Simulation summary

| crystal | space group | case | theory | result | experimental value |
|---|---|---|---|---|---|
| SrCaZrRuO6 | Pmmm | - | SevenNet-0 (machine-learned potential) | volume 13.5 Å^3/atom | - |
| VCl2Br2 | Cm | at 3 gigapascals | vdW-DF2 | computed Eg 0.24 eV | - |
| CuNi | Pm-3m | - | SevenNet-0 (machine-learned potential) | total energy with respect to the P4/nmm structure 41.49 meV atom⁻¹ | - |
| Th3B2C3 | P2/m | - | r²SCAN | volume 16.2 Å^3/atom | - |
| TaTiN2 | R-3m | - | PBE | length of lattice vector a 3.061 Å; cell parameter along the c axis 15.09 Å; ρ 10.45 g/cc; average nearest-neighbor distance 2.157 Å; shortest interatomic distance involving Ti 2.145 Å | - |
| Hf3SiSe8 | C2/m | - | PBEsol | N(E) within ~0.4 eV of EF 0.236 states/eV per atom | - |
| Ge5C | P3m1 | - | PBEsol | length of lattice vector a 3.767 Å; cell parameter along the c axis 9.326 Å; ρ 5.437 g/cc; average nearest-neighbor distance 2.222 Å | - |
| Pt8Ge3Si5 | Pm | +1.5% shear strain between [010] and [100] | PET-MAD-S 1.6 (machine-learned potential) | strain energy Es -0.321 meV atom⁻¹; shearing stress (τ) 0.577 GPa | - |
| VCuCl2F | C2/m | - | HSE06 | computed Eg 2.94 eV | - |
| RhFeGe | P-62m | - | PBEsol | formation energy from the elements -0.23 eV per atom | - |
| zinc-blende CdSe | - | - | TPSS | Voigt-Reuss-Hill Poisson ratio ν_VRH 0.381; polycrystalline longitudinal elastic wave velocity vl 3.792 km/s; S-wave velocity of the polycrystalline material 1.663 km/s; Debye temperature from elastic constants 180.3 K | CdSe (P63mc): Poisson's ratio 0.37, longitudinal speed of sound 3.86 km/s (single crystal, 300 K, piezoelectrically active mode), transverse speed of sound 1.622 km/s (polycrystal, 295 K, ultrasonic pulse-echo), Debye temperature 181 K |
| PbRb2O3 | Cmcm | ε_[100] = -0.8%, uniaxial | PBEsol | largest Pb–ligand distance in the first coordination shell 2.191 Å; ⟨ε⊥⟩ 0.164 % | - |